Calculated properties

Within GGA-PBEsol, tetragonal InLiO₂ (I4₁/amd) (20 GPa) is found to have a me* of 0.35 m_0. YIn2Al2N5 (Cm) was studied in rev-vdW-DF2, where its theoretical smallest direct gap equals 1.309 eV. CsCd4P3 (R-3m) was studied in GGA-PBEsol, where its ΔEf equals -0.19 eV atom⁻¹. monoclinic O₈TiV₂Zr (Cm) was studied in HSE06 hybrid DFT, where its magnetic moment per atom equals 0.17 μ_B/atom. Within HSE06@PBE, Al2TaNbO8 (Pnc2) (-0.75% biaxial strain in the (100) plane) is found to have a theoretical smallest direct gap of 5.027 eV. rhombohedral GaO₆Sc₃ (R3) (ε_biax = -2% in the (0001) plane) was studied in r2SCAN meta-GGA, where its V/N equals 11.0 Å³/atom. Within PET-OMAD-S (machine-learned potential), orthorhombic PtSi₂Zr (Pmn2₁) is found to have a lowest zone-center optical phonon frequency (negative if imaginary) of 101.6 cm-1. Within RPBE, cubic PbTiO3 (Pm-3m) is found to have a theoretical smallest direct gap of 1.685 eV. Within PET-OMat-S (machine-learned potential), monoclinic Ge₂Hg₃K₂Te₈ (C2) is found to have a lowest zone-center optical phonon frequency (negative if imaginary) of 17.36 cm-1. Within DFT-LDA, tetragonal O₂PbZn (P4mm) is found to have a theoretical smallest direct gap of 1.789 eV. Within DFT-LDA, a sheet of GaS (on the lattice of GaSe) is found to have a theoretical smallest direct gap of 1.699 eV. Within GGA-PBE, cubic Na₂O₄W (Fd3̄m) (ε_biax = +2.4% in the (001) plane) is found to have a ρ of 4.775 g cm⁻³, a mean nearest-neighbor separation of 1.975 angstrom, a shortest Na–X distance (X in the first shell) of 2.392 angstrom, a longest center-to-vertex distance in the Na coordination polyhedron of 2.508 angstrom and a relative change in the (001) interplanar spacing of -1.498 %. Within EAM (force field), hexagonal FeNi₂Pt (P6̄m2) is found to have a V/N of 11.8 Å³/atom. Within GFN1-xTB (tight binding), rhombohedral C₃Si₂ (R3m) ((0001) in-plane biaxial strain of +1.5%, no out-of-plane cell relaxation) is found to have a me* of 0.63 m_0. orthorhombic NbO₆Pb₂Sc (Pmm2) was studied in MACE-MPA-0 (machine-learned potential) (remark: doubtful: it includes the strain energy of another functional's geometry), where its ΔEf equals -2.39 eV atom⁻¹. monoclinic CaMnO₈Si₃ (Pc) was studied in PBE+U, where its magnetic moment per atom equals 0.39 μ_B/atom. Within DFT-LDA, wurtzite AsIn (P6₃mc) ((112̄0) in-plane biaxial strain of +2.4%, no out-of-plane cell relaxation) is found to have a strain energy per atom of 12.88 meV per atom and an average in-plane stress (tensile positive) of 3.030 GPa. Within GGA-PBEsol, orthorhombic OTeV (Pmn2₁) (lattice fixed to that of TaOTe) is found to have a magnetic moment per atom of 0.37 μ_B/atom. orthorhombic GeO₈Si₂Sn (Pmmm) (ε_biax = +2% in the (001) plane) was studied in PBE0@PBE, where its theoretical smallest direct gap equals 4.222 eV. In experiments on In (I4/mmm) at ambient pressure, the bulk modulus is 42 GPa. orthorhombic In (Cmme) (1 GPa) was studied in GGA-PBE, where its K0 equals 41 GPa. Within GGA-PBE, Zn6GaAl3O12 (Cm) is found to have a shortest Al–X distance (X in the first shell) of 1.782 angstrom and a longest center-to-vertex distance in the Al coordination polyhedron of 2.044 angstrom. In experiments on S2W (layered van der Waals crystal, P63/mmc), the band gap is 1.4 eV (300 K, ionic liquid-gated ambipolar transistor transfer curves). monoclinic S₂W (P2₁/c) (-3% uniaxial deformation along [001]) was studied in r2SCAN meta-GGA, where its theoretical energy gap equals 0.00 eV. Experiment gives Co2FeSi (Fm-3m) an ordered moment of 2.6 μB (L2_1 full Heusler, for Fe, 300 K, XMCD at L2). Within GGA-PBEsol, Heusler Co₂FeSi is found to have an average band velocity magnitude at EF of 2.668 10⁵ m/s and a largest on-site spin moment of 2.667 μB. Within GGA-PBE, trigonal PtSb₂Zn (P3̄m1) is found to have a V/N of 22.6 Å³/atom.